Computed values

PET-OMAD-S (machine-learned potential) run on Ba2TiNbS6 [P-3m1] finished: formation energy from the elements = -1.6 eV atom⁻¹
PBE+U run on RbFeAsO4 [Pna21] finished: formation energy from the elements = -1.9 eV atom⁻¹
r2SCAN run on ZB gallium arsenide finished: formation energy from the elements = -0.5 eV atom⁻¹ [measured: formation enthalpy -17 kcal/mol (298 K)]
PBE run on orthorhombic TiIrGe2 [Pmn21] finished: formation energy from the elements = -0.4 eV atom⁻¹
WC run on cubic cobalt monosilicide (CoSi) [F-43m] (remark: doubtful: it includes the strain energy of another functional's geometry) finished: formation energy from the elements = 0.4 eV atom⁻¹ [measured: CoSi (P213): formation enthalpy -100 kJ/mol (298 K)]
r2SCAN run on tetragonal niobium tetratelluride (NbTe4) [P4/mcc] (remark: doubtful: it includes the strain energy of another functional's geometry) finished: formation energy from the elements = -0.4 eV atom⁻¹
PBEsol run on MgCd2ZnS4 [P3m1] finished: formation energy from the elements = -0.9 eV atom⁻¹
SCAN run on layered hexagonal aluminum nitride [P63/mmc], initial symmetry P63/mmc finished: formation energy from the elements = -1.6 eV atom⁻¹ [measured: AlN (P63mc): formation enthalpy -76.47 kcal/mol (single crystal, 298.15 K, direct nitridation calorimetry)]
PET-MAD-S 1.6 (machine-learned potential) run on orthorhombic SbBr4 [Cmmm] (remark: doubtful: it includes the strain energy of another functional's geometry) finished: formation energy from the elements = -0.7 eV atom⁻¹
PBE run on rhombohedral ordered TlCl0.5Br0.5 [R-3m] (remark: doubtful: it includes the strain energy of another functional's geometry) finished: formation energy from the elements = -1.0 eV atom⁻¹
BLYP run on HfZrO4 [P21/c] finished: formation energy from the elements = -3.7 eV atom⁻¹
MACE-MPA-0 (machine-learned potential) run on tetragonal Ba2BiTaO6 [P4/mmm] finished: formation energy from the elements = -2.6 eV atom⁻¹
PW91 run on tetragonal BaGe2P2 [I4/mmm] finished: formation energy from the elements = -0.4 eV atom⁻¹
LDA run on monoclinic CuC2N2Te2 [C2/m] finished: formation energy from the elements = 0.5 eV atom⁻¹
PBE+D3(BJ) run on monoclinic W2V2S7Se [Pm] finished: formation energy from the elements = -0.9 eV atom⁻¹
r2SCAN run on trigonal Nb5MoC3As3 [P3m1] finished: formation energy from the elements = -0.5 eV atom⁻¹
r2SCAN run on hexagonal NbPBr [P-6m2] (remark: doubtful: it includes the strain energy of another functional's geometry) finished: formation energy from the elements = -0.4 eV atom⁻¹
r2SCAN+rVV10 run on cubic TiNi5 [F-43m] finished: formation energy from the elements = -0.2 eV atom⁻¹
LDA run on SnGe2Si3N8 [Pm] (remark: doubtful: it includes the strain energy of another functional's geometry) finished: formation energy from the elements = -0.8 eV atom⁻¹
PBEsol run on L11 CoPt [R-3m], ferromagnetic configuration finished: formation energy from the elements = 0.0 eV atom⁻¹ [measured: CoPt (P4/mmm): formation enthalpy -25 kJ/mol (thermochemical compilation)]
PBE run on cubic MnGa [P213] (remark: doubtful: it includes the strain energy of another functional's geometry) finished: formation energy from the elements = 0.0 eV atom⁻¹
PBE run on theta-tantalum nitride finished: formation energy from the elements = -1.1 eV atom⁻¹ [measured: TaN (phase not stated): formation enthalpy -58.2 kcal/mol (298 K)]
PBEsol run on Cu3Co [P4/mmm] finished: formation energy from the elements = 0.2 eV atom⁻¹
optB88-vdW run on Bi2TiAlO6 [P4/mmm] (remark: doubtful: it includes the strain energy of another functional's geometry) finished: formation energy from the elements = -2.3 eV atom⁻¹